Calculations on H(i)[0] in MoPd4 (space group I4/m) (supercell size: 30 atoms, chemical potential limit: Pd-rich) with DFT-PBEsol yield a formation enthalpy of -0.09 eV.
Measurements on undoped ZnS (sphalerite, F-43m) find a band gap of 3.7 eV (0 K). With sX-LDA, we obtain for Mo(Zn) in zinc blende ZnS (space group F-43m) (1 of 16 replaced) a computed maximum bandgap in the neighbourhood of the Fermi energy of 2.053 eV and a computed energy of the lowest unoccupied state relative to the highest occupied state of 1.067 eV.
Calculations on Ni8CuRhAl10 (space group I4/mmm) with BEEF-vdW (remark: doubtful: it includes the strain energy of another functional's geometry) yield an E_form of -0.65 eV atom⁻¹.
With DFT-PBEsol, we obtain for Ti substituting for V in Mg2VNi9 (space group P4/mmm) (1 in 4) a total spin magnetic moment of the cell of 8.284 Bohr magnetons and a maximum site-projected spin moment of 0.431 Bohr magnetons.
Calculations on the (100) surface of Pt5Zn2Al (space group Pbam) (10.8 Å film) with PET-OMat-S (machine-learned potential) yield a specific surface energy of 1.63 J/m².
With hybrid DFT (HSE06), we obtain for Fe6B2Ge (space group Immm) a DOS within ~0.4 eV of EF of 0.271 states/eV per atom, a spin polarization near the Fermi level of -22.18 % and a maximum site-projected spin moment of 3.021 Bohr magnetons.
With hybrid DFT (HSE06), we obtain for Co12Ni3Pd (space group P-6m2) (remark: doubtful: the cells may be in different spin or electronic states, so their differences needn't come from the stated change) a DOS within ~0.4 eV of EF of 0.365 states/eV per atom, a spin polarization near the Fermi level of -46.72 % and a maximum site-projected spin moment of 2.021 Bohr magnetons.
With DFT (r2SCAN), we obtain for Pb6Sn2Se7Te (space group Pm) an a-axis lattice constant of 10.72 angstrom, a unit-cell parameter b of 4.375 angstrom and a lattice constant c of 10.77 angstrom.
Calculations on the (010) surface of In2GaP2As (space group Cm) (10.2 Å film) with r2SCAN+D3(BJ)-ATM yield a computed energy band gap of 1.26 eV.
Calculations on Li3CeSb2 (10-10) (space group P-3m1) (slab thickness = 7.9 Å) with DFT-PBEsol yield a maximum site-projected spin moment of 0.855 Bohr magnetons.
With DFT (r2SCAN), we obtain for Sb substituting for Se (4-fold site) in Ag2SiSe3 (space group P21/c) (1 in 12) a total spin magnetic moment of the cell of 1 Bohr magnetons and a maximum site-projected spin moment of 0.277 Bohr magnetons.
In the lab, LuVO4 (I41/amd) shows an optical gap of 3.76 eV (at an unstated temperature, by optical absorption, on a single crystal). With hybrid DFT (HSE06), we obtain for Se substituting for O in scheelite-type LuVO4 (space group I41/a) (12.5% Se) a computed maximum bandgap in the neighbourhood of the Fermi energy of 2.485 eV and a computed energy of the lowest unoccupied state relative to the highest occupied state of 2.485 eV.